zircon-type scandium arsenate (I41/amd) | HSE06 with spin-orbit coupling where it matters, at 300 K | density of states effective mass for electrons mde with the HSE06 hybrid functional 0.55 m0
Gd10S19 (P42/n) | r2SCAN | calculated Eg 0.83 eV
HfAu3 (Pmmn) | r2SCAN | Wulff shape elongation 1.1 | Wulff shape flatness 1.14 | area fraction of the dominant facet family in the Wulff shape 28 % | mean surface energy of the equilibrium morphology 1.36 J/m² | formation energy ΔEf for a 5 nm crystallite -0.312 eV/atom | ECS sphericity 0.95
Bi2CaSe4 (R-3m) | HSE06 | calculated Eg 1.17 eV
BiCuTe2 (Pnma) | r2SCAN+D4 | magnetization M 0.00 Bohr magnetons per atom
HgPrSn2 (P4/mmm) | r2SCAN+rVV10 | E_f -0.56 eV/atom
Hf2NbMn3 (Amm2) | r2SCAN (remark: the magnetic order is undecided) | maximum on-site magnetic moment 3.26 Bohr magnetons | spontaneous magnetization 0.00 T | abs(P(EF)) 0.00 %
SeSn3Zr5 (P63/mcm), (10-12) face | r2SCAN | surface energy per unit area 1.41 J/m²
C2FNOS (Pca21), (101) face | r2SCAN+rVV10 | surface energy per unit area 0.14 J/m²
W31Ag (Fm-3m) | r2SCAN | calculated Eg 0.00 eV
NbPt3Ta2 (Pmma), (100) face | r2SCAN | surface energy per unit area 2.33 J/m²
In4Se4Sn (Pa-3), oxygen interstitial defect | the study of a defect (r2SCAN, against HSE06's band edges) | energy of formation of the defect with the Fermi energy at the gap centre, in the growth limit that favours it 0.99 eV | midgap interstitial formation energy E_form relative to the elemental phase -1.77 eV
Mg14CdZnO16 (P4/mmm) | r2SCAN | atomic volume 9.6 Å³ per atom
AgAlTe2 (I-42d), start: r²SCAN | G0W0 from r2SCAN | minimum direct gap from r²SCAN-based G₀W₀ 2.31 eV | smallest vertical gap minus band gap by single-shot GW on r2SCAN orbitals 0.00 eV [expt.: band gap = 2.27 eV (300 K, room-temperature measurement quoted from Tell et al.)]
Heusler Co2MnSn | r2SCAN | magnetization M 1.30 Bohr magnetons per atom [expt.: saturation moment per atom = 1.27 μB (saturation magnetisation)]
Ca2P2Zn (Cmc21), (021) face | r2SCAN+rVV10 (remark: may be polar) | surface energy per unit area 1.07 J/m²
GaNaO6Si2 (C2/c) | HSE06 | atomic volume 10.5 Å³ per atom [expt.: volume = 10.44 Å³/atom (296 K, diffraction)]
nickel selenate (Cmcm) | r2SCAN+U | Wulff shape elongation 1.05 | Wulff shape flatness 1.353 | area fraction of the dominant facet family in the Wulff shape 42 % | mean surface energy of the equilibrium morphology 0.65 J/m² | formation energy ΔEf for a 5 nm crystallite -0.923 eV/atom | ECS sphericity 0.91
SbTe2Se6 (C2/m) | r2SCAN+D4 | magnetization M 0.00 Bohr magnetons per atom
KNaZnP2O7 (P21/c), ion: Na, by: vacancy, directions: 1 | a learned potential (on structures that it relaxed and DFT didn't) | MLIP migration energy for vacancy-mediated Na diffusion along the most favorable pathway 1.50 eV
dibismuth trimolybdenum dodecaoxide (P21/c), copper interstitial defect | the study of a defect (r2SCAN, against HSE06's band edges) | energy of formation of the defect with the Fermi energy at the gap centre, in the growth limit that favours it -0.33 eV | Cu_i formation energy (EF at midgap, elemental Cu reference) -0.33 eV
O5Ti2Tl2 (C2/m) | r2SCAN | calculated Eg 2.72 eV
chalcopyrite As2BeGe | r2SCAN | atomic volume 19.8 Å³ per atom
Ni15PdAl4 (P4/mmm), (115) surface | r2SCAN (remark: on (115), O next to Al, H to Al and Ni) | r2SCAN activation energy for H2O dissociation from the gas phase 0.12 eV | kinetic barrier to dissociation of surface-bound H2O with the r2SCAN meta-GGA 0.62 eV | transition-state (TS) energy for H2O splitting at the r2SCAN level 0.12 eV
MgMnO6Ti2 (R3) | r2SCAN+U, with faces that a learned potential relaxed and DFT didn't | energy of formation of a 5 nm nanocrystal based on surface slabs optimised with an ML potential instead of DFT -2.930 eV/atom
CuIn3Sr2 (Cm) | r2SCAN+rVV10 | magnetization M 0.00 Bohr magnetons per atom
LaTmO3 (Pnma), (110) surface | r2SCAN | surface energy per unit area 1.44 J/m²
silicon diselenide (Fdd2) | r2SCAN+rVV10 | magnetization M 0.00 Bohr magnetons per atom
Cs2Li2P2Se6 (C2/m) | the study of doping limits (r2SCAN, against HSE06's band edges) | E_CBM − E_pin for n-type doping 1.202 eV
Os2TaTi (Fm-3m), (331) face | r2SCAN+rVV10 | E_vac − EF 4.34 eV
Au3Ga3Li (R3m) | r2SCAN | atomic volume 17.4 Å³ per atom
Co8MoRh15S32 (R-3m) | HSE06 | calculated Eg 1.06 eV